| crystal | space group | method | bulk modulus B_0 [GPa] | measured |
|---|---|---|---|---|
| intermetallic La2Ir2Ga3 | C2/m, #12 | PET-OMAD-S (machine-learned potential) | 103 | - |
| intermetallic HfTaFe2Ga10 | I4/mmm, #139 | PET-OMat-S (machine-learned potential) | 114 | - |
| intermetallic MoIr5 | C2/m, #12 | GGA-PBEsol | 372 | - |
| indium gallium aluminum arsenide (In2Ga3Al3As8) | R3m, #160 | MACE-MPA-0 (machine-learned potential) | 64 | - |
| intermetallic Co3Zn | P4/mmm, #123 | SOGGA | 200 | - |
| Y2Se2Te | Immm, #71 | HSE | 42 | - |
| niobium molybdenum silicide (Nb2MoSi2) | P4/mbm, #127 | r²SCAN | 216 | - |
| V9Mo | C2/m | MACE-MPA-0 (machine-learned potential) | 192 | - |
| Rh3Sn | Fmmm | PET-MAD-S 1.6 (machine-learned potential) | 206 | - |
| intermetallic YNiGa2 | Cmcm, #63 | MACE-MPA-0 (machine-learned potential) | 84 | - |
| Ca2H3Cl | P-3m1 | PET-OMat-S (machine-learned potential) | 43 | - |
| molybdenum vanadium selenide (MoVSe4) | Pmma, #51 | r2SCAN+D3(BJ) | 48 | - |
| strontium silver zirconium selenide (Sr2Ag2ZrSe5) | C2/m, #12 | SevenNet-0+D3(BJ) (machine-learned potential) | 53 | - |
| W2IrRh | I4/mmm | PET-OMat-S (machine-learned potential) | 309 | - |
| Y4Au4SiGe3 | Cm | r²SCAN | 98 | - |
| intermetallic V11Co | Immm, #71 | PET-OMat-S (machine-learned potential) | 180 | - |
| Ga4Al2AsSb5 | C2 | GGA-PBEsol | 55 | - |
| YScCS | R3m, #160 | MACE-MPA-0 (machine-learned potential) | 114 | - |
| intermetallic MnIr2Al4 | R-3m, #166 | MACE-MPA-0 (machine-learned potential) | 158 | - |
| Al3GaS4Se2 | Cm, #8 | r²SCAN | 33 | - |
| Ag2HgGeSe3Te | Cm, #8 | GGA-PBEsol | 46 | - |
| intermetallic MnPd2Pt2Zn3 | Pmmm, #47 | r²SCAN | 173 | - |
| platinum copper germanide (Pt4Cu5Ge) | P-1, #2 | PET-OMat-S (machine-learned potential) | 179 | - |
| Y4ScCu5 | P4/mmm | GGA-PBEsol | 82 | - |
| TiTaPtAl3 | Amm2 | PET-OMAD-S (machine-learned potential) | 147 | - |
| intermetallic MgY2Pd3 | P4/mmm, #123 | GGA-PBEsol | 100 | - |
| intermetallic NbRu2Fe | P4/mmm, #123 | GGA-PBEsol | 243 | - |
| lead selenide (PbSe) | P63/mmc, #194 | GGA-PBEsol | 52 | PbSe (rock salt, Fm-3m): bulk modulus 47.9 GPa (298 K, high-pressure neutron powder diffraction) |
| half-Heusler TiIrAs | - | SevenNet-l3i5+D3(BJ) (machine-learned potential) | 167 | - |
| zinc mercury selenide (ZnHg2Se3) | P1, #1 | PET-OMat-S+D3(BJ) (machine-learned potential) | 43 | - |
| copper indium selenide (Cu3InSe4) | I-42m, #121 | GGA-PBEsol | 72 | - |
| ordered Pt5In2.5Ga0.5 | P2/m, #10 | r²SCAN | 184 | - |